CuAlSSe (I212121)
functional: HSE
calculated smallest direct gap: 2.664 eV

In3GaP4 (No. 38)
functional: GGA-PBEsol
remark: without LO-TO splitting
highest zone-center phonon frequency: 340 cm⁻¹

Zn2SiO4 (Fd-3m)
functional: MACE-MPA-0 (machine-learned potential)
lowest optical phonon at the zone centre (negative if imaginary): 77.90 cm⁻¹

TaCu2Zn3 (No. 123)
functional: vdW-DF2
remark: without LO-TO splitting
highest zone-center phonon frequency: 182 cm⁻¹

Li2CdTi6C3 (No. 8)
functional: r²SCAN
remark: doubtful: the cells may be in different spin or electronic states, so their differences needn't come from the stated change
density of states within about 0.4 eV of the Fermi level: 0.555 states/eV per atom

MoNi4 (No. 87), under biaxial strain of +1.5% in the (001) plane
functional: SevenNet-0 (machine-learned potential)
energy relative to the unstrained cell: 2.055 meV/atom
mean in-plane stress, positive in tension: 1.797 GPa

VRuIr2O8 (No. 71)
functional: PBEsol+SOC
density of states within about 0.4 eV of the Fermi level: 0.546 states/eV per atom
largest spin moment on one atom: 0.695 μB
largest orbital moment on one atom, in size: 0.032 μB

Ge4PbC3 (No. 156)
functional: OFR2
density of states within about 0.2 eV of the Fermi level: 0.208 states/eV per atom

Ga4BAs5 (I-4m2)
functional: GGA-PBEsol
calculated band gap: 0.4 eV

Ba2Cd6BiSb (Amm2)
functional: GGA-PBEsol
elastic Debye temperature: 170.6 K

Zn4S2SeTe (No. 6)
functional: GGA-PBEsol
remark: doubtful
mean electronic relative permittivity: 7.139
long-wavelength refractive index (mean over directions): 2.672

Fr2MoCuI6 (No. 225), at 1.5 GPa
functional: PBEsol+SOC
remark: not the ground state
largest spin moment on one atom: 2.379 μB
largest orbital moment on one atom, in size: 0.007 μB

Mg4Nb2O9 (P63/m)
functional: DSH
calculated band gap: 7.1 eV

LiCuIn2TeSe3 (No. 8)
functional: r²SCAN
highest zone-centre vibration of the computed cell: 350.0 cm⁻¹
energy of mixing from LiCuIn2Te4 and LiCuIn2Se4 in the I-42m structure: 8.305 meV/atom

TiAlSe (No. 129), cell parameters taken from ZrAlSe
functional: GGA-PBEsol
density of states within about 0.2 eV of the Fermi level: 0.713 states/eV per atom

Cs5F4Cl (No. 12), +1.12% [100]/[010] shear strain
functional: HSE
calculated smallest direct gap: 6.539 eV

Hf2Si (I4/mcm)
functional: rev-vdW-DF2
remark: without LO-TO splitting
highest zone-center phonon frequency: 339 cm⁻¹

GeO2 (germanium dioxide) (No. 46)
functional: GGA-PBEsol
volume: 19 Å³ per atom
measured: GeO2 (P42/mnm): volume = 9.26 Å³/atom (diffraction)

MoCu6Zn (No. 123)
functional: HSE
volume: 13 Å³ per atom

Nb2S5 (No. 12)
functional: MACE-MPA-0 (machine-learned potential)
remark: doubtful: it relaxed to a cell whose proportions differ from the given one's by over 8%; without LO-TO splitting
highest zone-center phonon frequency: 422 cm⁻¹

Hf2ZrC (No. 12)
functional: HISS
calculated band gap: 0.0 eV

Zn4SSeTe2 (No. 25)
functional: r²SCAN
density of states within about 0.2 eV of the Fermi level: 0.196 states/eV per atom

MgY3S (No. 221)
functional: LDA
volume: 27 Å³ per atom

HfTiNb2Ge2 (No. 107)
functional: r²SCAN
lowest optical phonon at the zone centre (negative if imaginary): 100.6 cm⁻¹

h-BN-type magnesium oxide, at 2 GPa
functional: HLE17
calculated band gap: 4.8 eV
measured: MgO (Fm-3m) at ambient pressure: band gap = 7.7 eV (direct, optical)

PtAl4Si (No. 123)
functional: PET-OMat-S (machine-learned potential)
volume: 18 Å³ per atom

Mg2Zn3STe4 (No. 160)
functional: CAM-B3LYP
calculated smallest direct gap: 4.596 eV

BeCd4SSe4 (No. 160)
functional: HSE
calculated band gap: 1.8 eV

CsRbPb2Cl6 (No. 31)
functional: LDA
formation energy: -1.7 eV per atom

K3VO4 (I-42m), -2% biaxial strain in the (001) plane
functional: PET-OMat-S (machine-learned potential)
volume: 21 Å³ per atom
measured: unstrained K3VO4 (I-42m): volume = 17.82 Å³/atom (diffraction)

In2Al2NAs3 (No. 156)
functional: HSE
lowest optical phonon at the zone centre (negative if imaginary): 45.04 cm⁻¹

HfAlSi (No. 43)
functional: SOGGA
density of states within about 0.2 eV of the Fermi level: 0.721 states/eV per atom